Computed values

Formula	Space group	System	Method	Remark	Result	experimental value
LaSeS	Cm, No. 8	-	r2SCAN meta-GGA	-	mean electron mass 0.60 m_e	-
Ge3C	-	(11-20)-oriented film, about 7 Å thick ({110} on the underlying cubic axes), with Si for the outermost Ge	optPBE-vdW	-	calculated band gap 0.0 eV	-
Mn3Ge	P63/mmc, No. 194	(10-11) facet, 9.0 Å film	DFT (PBEsol)	doubtful	density of states within about 0.2 eV of the Fermi level 1.026 states/eV per atom; spin polarisation near the Fermi level -2.14 %; largest spin moment on one atom 2.541 μB	-
Hf3P	I-4, No. 82	-	DFT (PBEsol)	-	density of states within about 0.4 eV of the Fermi level 0.699 states/eV per atom	-
PdNi6	I4/mmm, No. 139	gold dopant on a palladium site, 1 in 5	r2SCAN meta-GGA	-	density of states within about 0.4 eV of the Fermi level 1.191 states/eV per atom; spin polarisation near the Fermi level -73.99 %; net spin moment of the cell 23.67 μB; largest spin moment on one atom 0.836 μB	-
SrNi4O8	R-3m	-	DFT-LDA	-	density of states within about 0.4 eV of the Fermi level 0.695 states/eV per atom; spin polarisation near the Fermi level 36.18 %; largest spin moment on one atom 0.887 μB	-
Be12Ti	I4/mmm	Mg substituting for Ti, 1 in 4	r2SCAN meta-GGA	-	lattice constant a 7.355 Å; lattice constant c 4.155 Å; mean distance from the doped site to its 20 nearest neighbours 2.712 Å; change in volume per atom 0.939 %	-
Ca3Ir2Ge4	C2/m, No. 12	-	HSE06 hybrid DFT	-	calculated band gap 0.0 eV	-
La16SiSb11Bi4	I-42m, No. 121	-	DFT (PBEsol)	-	density of states within about 0.4 eV of the Fermi level 0.379 states/eV per atom	-
Mn3Si	Fm-3m	-	AM05	-	density of states within about 0.4 eV of the Fermi level 1.012 states/eV per atom; spin polarisation near the Fermi level 57.28 %; largest spin moment on one atom 2.001 μB	ordered moment = 0.19 μB (single crystal, for Mn, single-crystal neutron diffraction)
Co3Ni2Cu5	P3m1, No. 156	palladium dopant on a copper site (site 2 of 5), 5% Pd	r2SCAN meta-GGA	doubtful: differences from other cells or methods may come from unequal k-meshes, smearings or other settings	spin polarisation near the Fermi level -52.91 %; net spin moment of the cell 26.64 μB	-
Ta3V2CN4	P-6m2, No. 187	-	optB88-vdW	-	density of states within about 0.4 eV of the Fermi level 0.419 states/eV per atom	-
ZrTi5N6	P4/mmm, No. 123	neutral vacant nitrogen site (site 2 of 4), 48-atom cell	HSE06 hybrid DFT	-	density of states within about 0.4 eV of the Fermi level 0.344 states/eV per atom	-
In10Sn4Bi	I4/m, No. 87	silicon dopant on an indium site (8-fold site), 1 in 20	OFR2	doubtful: it includes the strain energy of another functional's geometry	substitution energy 0.9 eV	-
Nb3TeCl7	P-3m1, No. 164	-	HISS	-	calculated smallest direct gap 1.977 eV; hole mass (harmonic mean over directions) 2.571 m_e	-
Rh3Pt	P63/mmc, No. 194	neutral vacant rhodium site, 24-atom cell, Pt-rich	SevenNet-l3i5 (machine-learned potential)	-	defect formation energy 0.8 eV	-
HfZrTiPtS8	P2/m	-	PBEsol0	doubtful: it includes the strain energy of another functional's geometry	energy of mixing from Zr2TiPtS8 and Hf2TiPtS8 in the P2/m structure 0.188 meV/atom	-
Ti2IrGe2	C2/m, No. 12	arsenic dopant on a germanium site (4-fold site), 1 in 12	r2SCAN meta-GGA	-	density of states within about 0.4 eV of the Fermi level 0.585 states/eV per atom	-
HgZn4Te5	Imm2, No. 44	(1 0 0) facet, 4.3 Å film	DFT-LDA	-	electron affinity 3.2 eV	-
Fe3Ni13	P-6m2, No. 187	cobalt dopant on a nickel site (next to 12 Ni), 1 in 39	DFT (PBEsol)	-	substitution energy 0.0 eV	-
AuGeTe4	-	(100)-oriented film, about 10 Å thick (on the ordered crystal's own axes), with Se for the outermost Te	HSE06 hybrid DFT	-	calculated band gap 0.0 eV	-
Na2CrF4	P21/c	(010) surface, 4.7 Å film	SCAN+rVV10	-	ionization energy 3.4 eV	-
Hf3Zr2S4Se6	Cm, No. 8	2D slab, 2 layers	r²SCAN+D3(BJ)	-	cleavage energy 0.4 J/m2	-
RuPt12Pd3	P4/mmm, No. 123	silver dopant on a platinum site (site 4 of 5), 1 in 24	r2SCAN meta-GGA	-	density of states within about 0.4 eV of the Fermi level 1.379 states/eV per atom	-
MgSc2In	Pmmm, No. 47	(1 1 0) facet, 7.7 Å film	SG4	doubtful: it includes the strain energy of another functional's geometry	surface energy 1.2 J/m2	-
CrIn2SbO8	Cmmm, No. 65	-	r2SCAN meta-GGA	-	calculated widest gap near the Fermi level 0.397 eV	-
MgTi2Rh3	P4/mmm, No. 123	neutral boron at an interstitial site, 24-atom cell	HSE06 hybrid DFT	-	density of states within about 0.4 eV of the Fermi level 0.349 states/eV per atom	-
Rh2WO6	P42/mnm	(001) surface, 18.0 Å film	r2SCAN meta-GGA	-	electron affinity 4.2 eV	-
In2SnBi2	C2/m, No. 12	aluminum dopant on a tin site, 12.5% Al	DFT (PBEsol)	-	mean distance from the doped site to its 11 nearest neighbours 3.343 Å	-
Zn2TaN3	Cmc21, No. 36	(1 0 0) facet, 9.7 Å film	r2SCAN meta-GGA	-	ionization energy 5.8 eV	-
Pt2Ag	I4/mmm, No. 139	palladium dopant on a platinum site, 1 in 18	optPBE-vdW	-	substitution energy -0.1 eV	-
Cd2SnO4	C2/m, No. 12	(1 0 0) facet, 10.0 Å film	HSE06 hybrid DFT	-	electron affinity 4.5 eV	-